First-principles data

formula	space group	system	functional	remark	result	experiment
orthorhombic InGa3PSb3	Pmm2, no. 25	-	DFT-HSE06	-	formation energy -0.26 eV per atom	-
monoclinic CuAgB2O4	C2, no. 5	-	DFT (LDA)	-	average electron effective mass 0.84 m_0	-
orthorhombic RuP4	C222_1, no. 20	-	DFT-r2SCAN	-	average electron effective mass 0.33 m_0	-
Ga2AlN2As	P3m1	-	DFT-PBEsol	-	formation energy -0.42 eV per atom	-
CaScTaAu2	I-4m2	on the lattice of CaScTaIr2	DFT-r2SCAN	-	average nearest-neighbor distance ⟨d_NN⟩ 2.741 angstrom; mean distance d_avg of the 5 nearest atoms from the Au site 2.614 angstrom	-
tetragonal Mg3Au4Al	P4/mmm, no. 123	-	r²SCAN+D3(BJ)-ATM+SOC	-	mean atomic volume 16.8 Å³ per atom	-
Ti4NiAg	P4/mmm	on the lattice of Ti4NiCu	DFT-PBEsol	-	min. optical phonon freq. at Γ (imag. as negative) 110.2 cm-1	-
orthorhombic TiMoPtAl5	Pmm2, no. 25	-	PET-OMat-S (machine-learned potential)	-	incompressibility 133 GPa	-
cubic Mo2WAl	Fm-3m, no. 225	-	DFT-r2SCAN	-	ρ 10.85 g cm⁻³; average nearest-neighbor distance ⟨d_NN⟩ 2.715 angstrom; length of lattice vector a 6.271 angstrom; mean distance d_avg of the 8 nearest atoms from the Mo site 2.715 angstrom	-
VSeBr	P21/m	at 4 GPa	HSE06+D3	-	calculated bandgap 1.05 eV	-
BaRh2Ga3	P6/mmm	-	r²SCAN+SOC	-	density of states N(E) averaged over approximately E_F ± 0.2 eV 0.691 states/eV per atom	-
B1 ZnSe	-	-	DFT-PBEsol	-	mean atomic volume 18.4 Å³ per atom	ZnSe (F-43m): volume = 22.55 Å³/atom (diffraction)
trigonal Na2SrO2	P-3m1, no. 164	-	PBEsol+D3	-	formation energy -2.08 eV per atom	-
trigonal CaAl2SiSn	P3m1, no. 156	-	PET-OMAD-S (machine-learned potential)	-	mean atomic volume 23.0 Å³ per atom	-
tetragonal ScNbIn	I4mm, no. 107	-	DFT-r2SCAN	-	basal-plane resistivity scaling figure of merit (ρ_0λ) 12.87 10⁻¹⁶ Ω m²; ρλ along the c-axis 96.32 10⁻¹⁶ Ω m²	-
Ba3Zn3AsP2H3	R3	-	DFT-PBEsol	-	average electron effective mass 0.20 m_0	-
rhombohedral Li5NCl2	R-3m, no. 166	-	DFT-HSE06	doubtful: it includes the strain energy of another functional's geometry	formation energy -1.18 eV per atom	-
TaNbAs4	Cm	-	DFT-r2SCAN	without LO-TO splitting	highest Γ-point phonon frequency 285 cm-1	-
tetragonal TiIr2In	I4/mmm, no. 139	-	DFT (LDA)	-	formation energy -0.59 eV per atom	-
tetragonal BaInN	P4/nmm, no. 129	-	WC	-	mean atomic volume 23.5 Å³ per atom	-
AgInSe2	P3m1	-	TASK	-	density of states N(E) averaged over approximately E_F ± 0.2 eV 0.120 states/eV per atom	-
tetragonal YNi2GeP	I4mm, no. 107	-	DFT-r2SCAN	-	mean atomic volume 14.9 Å³ per atom	-
tetragonal Ga3BN2P2	P-4m2, no. 115	lattice parameters set to Al3BN2P2 values	DFT-HSE06	-	calculated minimum direct energy gap 1.237 eV	-
cubic VCoSi	F-43m, no. 216	+2.4% (001) biaxial strain	DFT-r2SCAN	-	calculated bandgap 0.64 eV	-